Simulation summary

crystal, space group, system, functional, remark, result, experimental value
dicesium zinc tetraiodide (Cs2ZnI4), Pnma, -, Boltzmann equation in r2SCAN, -, "⟨Γ/ω⟩ (phonon BTE, r2SCAN, 300 K) 51.40 %", -
R-13 (CClF3), Cmc2_1, -, HSE, -, calculated lowest direct bandgap 8.31 eV, -
La2O5Re, I4/m, -, G0W0 with spin-orbit coupling, -, calculated band gap 2.3 eV, -
MnS2Sr, Pnma, -, r2SCAN+rVV10, -, magnetization M 0.0 μ_B/atom, -
Rb3FeO3, C2/m, -, "r2SCAN, contact part", -, Fe contact hyperfine field Bc 18.6 T, -
CaRbSb, P4/nmm, -, r²SCAN, -, calculated band gap 2.1 eV, -
Ag2HgSe2SiTe2, P1, nonmagnetic calculation, HSEsol, -, cell volume per atom 28 Å^3/atom, -
As2S4Sr, P1, (001) surface, r2SCAN+rVV10, may be polar, surface formation energy 0.3 J/m², -
ilmenite cadmium titanium oxide, -, -, HSE06+D3, -, formation energy per atom -2.4 eV/atom, "formation enthalpy = -1231 kJ/mol (298 K, Barin's thermochemical tables)"
CClLa, C2/m, -, r²SCAN, -, rigidity modulus 12 GPa; modulus of elasticity 30 GPa, -
FePd8, I4/mmm, -, r²SCAN, -, "width of the hyperbolic energy window 0.00 eV; chroma √(a*² + b*²) 3; lightness index L* 87; a* (+ red, − green) 0.00; b* (yellowness/blueness) 3; minimum plasma frequency over polarization directions 5.86 eV", -
As4Na4Sr2Ti, Cmc2_1, -, HSE, -, magnetization M 0.0 μ_B/atom, -